First-principles data

CsRbSnCl6 (F-43m) | LDA (remark: doubtful: it includes the strain energy of another functional's geometry) | formation energy per atom -1.71 eV per atom
CeFeCoP2 (I-4m2) | PET-OMat-S (machine-learned potential) | formation energy per atom -1.01 eV per atom
La2Ni4Si3Ge (Amm2) | PET-OMat-S (machine-learned potential) | formation energy per atom -0.76 eV per atom
orthorhombic PtSi (Pnma) | PBE (remark: doubtful: it includes the strain energy of another functional's geometry) | formation energy per atom -0.65 eV per atom [measured: formation enthalpy -120 kJ/mol (298.15 K)]
Na4BaSrCd2Sb4 (Pm) | PBEsol | formation energy per atom -0.62 eV per atom
NaSr3SbO6 (R-3c) | PBE | formation energy per atom -2.33 eV per atom
TiRuGe2O8 (Imm2) | SevenNet-0 (machine-learned potential) | formation energy per atom -1.79 eV per atom
cotunnite-type CaH2 (Pnma) | PBE | formation energy per atom -0.67 eV per atom [measured: formation enthalpy -186.2 kJ/mol (298 K)]
Cd2Al3GaS8 (C2) | SevenNet-0 (machine-learned potential) | formation energy per atom -0.91 eV per atom
HfZrTiSe6 (P312), sheet, 1 layer | PBE+D3(BJ) | formation energy per atom -1.14 eV per atom
ZrPtGe2 (Pmn21) | PW91 (remark: doubtful: it includes the strain energy of another functional's geometry) | formation energy per atom -0.55 eV per atom
SnGeBi4Te8 (C2/m), sheet, 1 layer | rev-vdW-DF2 | formation energy per atom -0.17 eV per atom
Hg3AsSe3SI (P63mc), free-standing 2D crystal, 1 ML | r²SCAN+D3(BJ) | formation energy per atom -0.17 eV per atom
epsilon-InSe (P-6m2) | optB88-vdW | formation energy per atom -0.52 eV per atom [measured: InSe (R3m): formation enthalpy -118 kJ/mol (powder, 298 K, standard enthalpy from Barin's thermochemical tables)]
Cd3HgSeTe3 (Cm) | PET-OMat-S+D3(BJ) (machine-learned potential) | formation energy per atom -0.32 eV per atom
Cd3ZnS2Se2 (R3m) | PBEsol | formation energy per atom -0.59 eV per atom
Pb8SSe3Te4 (C2/m) | AM05 (remark: doubtful: it includes the strain energy of another functional's geometry) | formation energy per atom -0.44 eV per atom
HfZrTi2O8 (P2) | PBE | formation energy per atom -3.27 eV per atom
Pt4Bi5P3 (R3) | PBE | formation energy per atom -0.27 eV per atom
InGaSeS (P3m1) | LDA | formation energy per atom -0.58 eV per atom
Pt2AgCu4Al3 (Cm) | r2SCAN (remark: doubtful: it includes the strain energy of another functional's geometry) | formation energy per atom -0.35 eV per atom
monoclinic Nb6C5 (C2/m) | PBE (remark: doubtful: it includes the strain energy of another functional's geometry) | formation energy per atom -0.64 eV per atom
Tl3AsSeS2 (Cm) | PET-OMAD-S (machine-learned potential) | formation energy per atom -0.28 eV per atom
Sc2GaPO7 (Cm) | PBEsol (remark: doubtful: it includes the strain energy of another functional's geometry) | formation energy per atom -2.83 eV per atom
GaAlSiO5 (Pc) | PBE+D3(BJ) (remark: doubtful: it includes the strain energy of another functional's geometry) | formation energy per atom -2.61 eV per atom
TaTiRu2 (P4/mmm) | PBEsol | formation energy per atom -0.53 eV per atom
PdCoIr2Si8 (Cmmm) | LDA | formation energy per atom -0.52 eV per atom
In3Ga3PAs5 (P3m1) | PET-OMat-S (machine-learned potential) | formation energy per atom -0.26 eV per atom
Zr2GeSiO8 (Imm2) | r2SCAN | formation energy per atom -2.87 eV per atom
Mo3WS8, free-standing 2D crystal | PET-OMAD-S+D3(BJ) (machine-learned potential) | formation energy per atom -0.92 eV per atom
CrSb2 (Pnnm) | PBE (remark: not the ground state) | formation energy per atom 0.10 eV per atom
Nb2AsP (Imm2) | PET-MAD-S 1.6 (machine-learned potential) | formation energy per atom -0.94 eV per atom